First-principles data

GdIn17Ga18As36 [P-4m2] | r²SCAN+rVV10 | theoretical band-gap energy 0.40 eV
trigonal CoNiGaGe2 [P3m1] | DFT (PBEsol) | theoretical band-gap energy 0.00 eV
RbNb3Mo2O14 [R-3m] | hybrid DFT (HSE06) | theoretical band-gap energy 3.64 eV
trigonal Li3Ti4Cl11 [P3] | rev-vdW-DF2 | theoretical band-gap energy 0.94 eV
orthorhombic BeSi2CN2 [Cmc21] | hybrid DFT (HSE06) | theoretical band-gap energy 3.99 eV
monoclinic Zn24S23 [Cm] | hybrid DFT (HSE06) | theoretical band-gap energy 3.12 eV
tetragonal Li4CuGa2SbS8 [P-42m] | an optimally tuned hybrid with spin-orbit coupling | theoretical band-gap energy 2.47 eV
monoclinic potassium dithorium phosphate (KTh2(PO4)3) [C2/c] | hybrid DFT (HSE06) | theoretical band-gap energy 7.01 eV
rhombohedral AlGeTe [R-3m], start: r²SCAN | GW (G₀W₀@r²SCAN) | theoretical band-gap energy 1.25 eV
rhombohedral Tb6N5 [R-3m], no spin | DFT (r2SCAN) (remark: 4f levels left out) | theoretical band-gap energy 0.00 eV
SrMg2As2 [P-3m1] | evGW0 | theoretical band-gap energy 2.51 eV
orthorhombic PdSiSe [Pca21] | DD-RSH-CAM with spin-orbit coupling | theoretical band-gap energy 0.17 eV
tetragonal Hg2Cd3SeS4 [I-4m2] | G0W0 with spin-orbit coupling | theoretical band-gap energy 1.04 eV
hexagonal V13O31 [P-6] | hybrid DFT (HSE06) | theoretical band-gap energy 0.00 eV
monoclinic ditantalum pentoxide (Ta2O5) [C2/c] | hybrid DFT (HSE06) | theoretical band-gap energy 4.67 eV [lab value: Ta2O5 (phase not stated): band gap 3.9 eV]
monoclinic copper(II) tetracyanidoborate (CuB2C8N8) [C2/m] | hybrid DFT (HSE06) | theoretical band-gap energy 4.79 eV
rhombohedral Li5Zn2N3 [R3m] | hybrid DFT (HSE06) | theoretical band-gap energy 1.63 eV
IrRe7Te8Se8Cl32 [P1] | HSE06+D3 | theoretical band-gap energy 2.02 eV
orthorhombic zinc monoxide (ZnO) [Immm] | hybrid DFT (HSE06) | theoretical band-gap energy 2.15 eV [lab value: ZnO (phase not stated): band gap 3.44 eV (direct, extrapolated to 0 K)]
Ga3O4F [P-3] | hybrid DFT (HSE06) | theoretical band-gap energy 4.82 eV
cubic PtSiS [P213] | DFT (PBEsol) | theoretical band-gap energy 1.37 eV
tetragonal BaAgCuGeS4 [I-4] | an optimally tuned hybrid with spin-orbit coupling | theoretical band-gap energy 2.33 eV
hexagonal Ru14B9 [P-6] | DFT (r2SCAN) | theoretical band-gap energy 0.00 eV
monoclinic InGaF4 [P21/c] | DD-r²SCANH with spin-orbit coupling | theoretical band-gap energy 3.97 eV
orthorhombic dysprosium sesquioxide (Dy2O3) [Pbcn] | DD-r²SCANH (remark: 4f levels left out) | theoretical band-gap energy 7.02 eV [lab value: Dy2O3 (Ia-3): band gap 5.0 eV]
TlYTeSe [R3m] | DFT (r2SCAN) | theoretical band-gap energy 1.28 eV
trigonal BaY3Si8CN13 [P3] | r²SCAN0 | theoretical band-gap energy 5.31 eV
monoclinic magnesium diarsenate (Mg2As2O7) [P21/c] | an optimally tuned hybrid with spin-orbit coupling | theoretical band-gap energy 7.00 eV
famatinite-type InGa3N4 | hybrid DFT (HSE06) | theoretical band-gap energy 2.14 eV [lab value: In0.25Ga0.75N (alloy, wurtzite, P63mc): band gap 2.71 eV (film, spectroscopic ellipsometry)]
rocksalt burnt lime [Fm-3m] | hybrid DFT (HSE06) | theoretical band-gap energy 5.31 eV [lab value: band gap 6.9 eV (direct, optical)]
triclinic Cs4BeGa3Ti3O12(AsO4) [P1] | DFT (r2SCAN) | theoretical band-gap energy 4.40 eV
orthorhombic CaFe2AsN [Cmcm] | hybrid DFT (HSE06) | theoretical band-gap energy 0.00 eV